We ran r²SCAN+D3 on Cu₆SI₄ (space group #156) and found that its calculated density is 6.03 g/cm3, its energy relative to the most stable decomposition products is 62 meV/atom and its electronic DOS g(E_F) is 0.10 per eV per atom.

We ran r²SCAN+rVV10 on Mg₃CdS₄ (space group #65) and found that its mean atomic volume is 18 A^3/atom.

We ran r²SCAN on BaBe3O4 (space group P-62c) and found that its compression modulus is 144 GPa.

When Na2Li2SrP2 (space group R-3m) is calculated with LAK, the net spin moment is 0.0 μB/atom.

When TiMoBe4 (space group P-3m1) is calculated with r²SCAN, the calculated density is 4.66 g/cm3, the energy relative to the most stable decomposition products is 5 meV/atom and the electronic DOS g(E_F) is 0.37 per eV per atom.

We ran r²SCAN+U on MgVICl₃ (space group #12) and found that its formation energy is -1.6 eV/atom.

When MnCrWO₆ (space group #102) is calculated with r²SCAN+U, the calculated density is 6.75 g/cm3 and the energy relative to the most stable decomposition products is 29 meV/atom.

When NiFe2O4 (space group P-1) is calculated with r²SCAN+U, the calculated minimum direct energy gap is 1.85 eV.

When CuFeSeS (space group #35) (share: 10) is calculated with HSE06 with 10% exact exchange, the band gap calculated using HSE06 with 10% Hartree–Fock exchange is 0.71 eV.

We ran r²SCAN+U on CrSnOsO₆ (space group #102) and found that its formation energy is -1.8 eV/atom.

When SeO2 (space group P42/mbc) is calculated with diffusion Monte Carlo on cohesion (with LDA's fixed nodes), the cohesive energy E_coh from diffusion quantum Monte Carlo is 3.29 eV/atom.

We ran HSEsol on cubic perovskite CsCdBr₃ and found that its mean atomic volume is 33 A^3/atom. When it is measured, the volume is 30.28 Å³/atom (diffraction).